optB86b-vdW gives K2Sn2PSb (space group P3m1) a calculated electronic band gap of 0.22 eV.
WC predicts that CdHg3H4Br4 (space group P1) (remark: doubtful: it includes the strain energy of another functional's geometry) has a formation energy from the elements of -0.36 eV/atom.
DFT (PBEsol) gives CsAuH2 (space group R-3m) (remark: doubtful: it relaxed to a cell whose proportions differ from the given one's by over 8%) a lowest optical phonon frequency at Γ (imaginary shown as negative) of 38.00 cm⁻¹, a ⟨ε∞⟩ of 2.943, a long-wavelength refractive index n∞ averaged over polarisation directions of 1.716 and a birefringence (ne − no) of 0.088.
hybrid DFT (HSE06) gives CsWBr6 (space group #166) (+4.5% biaxial strain in the (0001) plane) (remark: without LO-TO splitting) a highest optical phonon frequency at Γ of 230 cm⁻¹.
DFT (r2SCAN) predicts that Mg2TiO4 (space group #164) (remark: without LO-TO splitting) has a highest optical phonon frequency at Γ of 772 cm⁻¹. Measurements on Mg2TiO4 (alloy, Fd-3m) find a highest zone-centre phonon of 728 cm⁻¹ (Raman spectroscopy).
hybrid DFT (HSE06) predicts that 21R-SiC (space group R3m) (+1.2% uniaxial strain along [1-100]) has a calculated electronic band gap of 2.65 eV. Experimentally, unstrained SiC (21R, R3m) has a band gap of 2.86 eV (exciton energy gap, at 4.2 or 6 K).
DFT (PBEsol) gives Sr2Pt3Sn (space group R-3m) (on the lattice of Sr2Rh3Sn) a c-axis resistivity–mean free path product of 8.009 10⁻¹⁶ Ω m².
PET-OMat-S (machine-learned potential) predicts that Al4PAs2Sb (space group #121) (+3% uniaxial strain along [100]) has a volume of 24.6 A^3/atom.
HISS+SOC gives TaP (space group #109) (-3.6% uniaxial strain along [001]) a total energy per atom referenced to zero strain of 16.15 meV per atom and a uniaxial tensile stress (negative in compression) of -9.433 GPa.
DFT (PBEsol) gives BaSrAg2P2 (space group #164) (remark: without LO-TO splitting) a highest optical phonon frequency at Γ of 240 cm⁻¹.
DFT (PBEsol) gives AuPd2Sn (space group #156) a directionally averaged resistivity–mean free path product of 11.49 10⁻¹⁶ Ω m², an in-plane ρλ product of 9.995 10⁻¹⁶ Ω m², a c-axis resistivity–mean free path product of 16.38 10⁻¹⁶ Ω m², a Hill-averaged Poisson ratio of 0.442, a longitudinal wave velocity of the polycrystalline aggregate of 3.423 km s⁻¹ and a polycrystalline transverse sound velocity of 1.101 km s⁻¹.
DFT (PBEsol) gives NbPd2 (space group Immm) (-2% biaxial strain in the (100) plane) (remark: without LO-TO splitting) a highest optical phonon frequency at Γ of 218 cm⁻¹.
r2SCAN+rVV10 gives Ni2In3 (space group P-3m1) (+2% biaxial strain in the (11-20) plane, other dimensions held) an average DOS within approximately ±0.2 eV of the Fermi level of 0.317 states/eV per atom, a total energy per atom referenced to zero strain of 10.88 meV per atom and a direction-averaged in-plane stress σip (positive for tension) of 4.785 GPa.
N12 predicts that WTiZrSnS8 (space group #2) has a volume of 21.2 A^3/atom.
hybrid DFT (HSE06) gives CaPt3Cu2 (space group #191) (remark: without LO-TO splitting) a highest optical phonon frequency at Γ of 262 cm⁻¹.
DFT (r2SCAN) predicts that Hg4Se3Te (space group #160) (+1.2% biaxial strain in the (11-20) plane) (remark: without LO-TO splitting) has a highest optical phonon frequency at Γ of 168 cm⁻¹.